Simulation summary

* β-Ti₃Au in Pm3̄n, +1.6% (001) biaxial strain, out-of-plane dimension fixed: PET-MAD-S 1.6 (machine-learned potential) (remark: without LO-TO splitting) top zone-centre optical mode 294 cm^-1
* 4H-SiC, starting from the P63mc structure: PW91 cell volume per atom 10.7 Å³ per atom [expt.: SiC (R3m): volume = 10.35 Å³/atom (diffraction)]
* alpha-PtO₂ in P3̄m1, +1.2% (0001) biaxial strain: LDA calculated E_gap 1.12 eV [expt.: PtO2 (P-3m1): band gap = 1.3 eV (film, optical)]
* GeSb₂Se₄, 2D sheet: SCAN (remark: doubtful) conduction band minimum below the vacuum level 4.74 eV
* TiTaWCo₉ in P3m1, ε_[0001] = -1.2%, uniaxial: r2SCAN strain averaged over the two transverse directions 0.259 %
* VTi₂NiSi₄ in Pm: PET-OMat-S (machine-learned potential) lowest zone-center optical phonon frequency (negative if imaginary) 122.0 cm^-1
* Ni₂InSb in Pmm2, pressurized to 4 GPa: vdW-DF electronic density of states near the Fermi level (within about 0.2 eV) 0.446 states/eV per atom, mean Fermi speed 4.829 10⁵ m/s
* Si3CO8 in C2, +1.5% biaxial strain in the (001) plane, other dimensions held: MACE-MPA-0 (machine-learned potential) strain-induced change in total energy 1.776 meV per atom, average in-plane stress (σxx + σyy)/2 (tensile > 0) 1.503 GPa
* ordered AlSe₀.₅S₀.₅ in Pmn2₁: PET-OMat-S (machine-learned potential) cell volume per atom 25.3 Å³ per atom
* Ag₃Au₃GaSb in R3m: PBEsol formation energy 0.01 eV per atom
* LaPd₂Ga₃ in P6/mmm, +1.2% (101̄0) biaxial strain: r2SCAN cell volume per atom 18.6 Å³ per atom [expt.: unstrained LaPd2Ga3 (P6/mmm): volume = 18.29 Å³/atom (diffraction)]
* MgSiO₃ in R3c, ε_[11̄00] = -2.4%, uniaxial: PBEsol strain averaged over the two transverse directions 0.637 %
* GeSi2O6 in C222, -1.5% biaxial strain in the (001) plane, other dimensions held: HSE06@PBE calculated E_gap 6.69 eV
* FeAs₂ in Pnnm: PBE cell volume per atom 15.3 Å³ per atom [expt.: volume = 15.23 Å³/atom (diffraction)]
* TaWMoS₆, 2D sheet, -1.2% equibiaxial in-plane strain: rev-vdW-DF2 electronic density of states near the Fermi level (within about 0.2 eV) 0.358 states/eV per atom
* B2 CoGa in Pm-3m: r2SCAN electronic density of states near the Fermi level (within about 0.2 eV) 0.529 states/eV per atom, mean Fermi speed 2.794 10⁵ m/s
* GdAlPb in Cmcm: PBE+U formation energy -0.24 eV per atom
* Pt6CuAl in P4/mmm: MACE-MPA-0 (machine-learned potential) cell volume per atom 14.9 Å³ per atom
* Rb₂LiFeF₆ in R3̄m: PBE+U calculated band gap on the k-point mesh, which may exceed the true gap (0 if below 0.1 eV) 3.66 eV
* Hf2Zr3Pb in P-6m2: PET-OMat-S (machine-learned potential) shear modulus (VRH average) 43.89 GPa, polycrystalline Young's modulus (Hill) 113.8 GPa, C11 152.8 GPa, C12 74.36 GPa, C13 50.10 GPa, C33 186.2 GPa
* HfGeO₄ in P4̄m2: RPBE effective mass of electrons 0.24 m₀
* ordered Cd₀.₇₅Zn₀.₂₅Te₀.₅Se₀.₅ in Pm, -2.25% (001) biaxial strain: PBE+D4 cell volume per atom 29.6 Å³ per atom
* ordered Sc₀.₇₅Al₀.₂₅N in R3̄m: PBEsol formation energy -1.84 eV per atom
* Sn₂SiC₂ in R3m: PBEsol cell volume per atom 16.8 Å³ per atom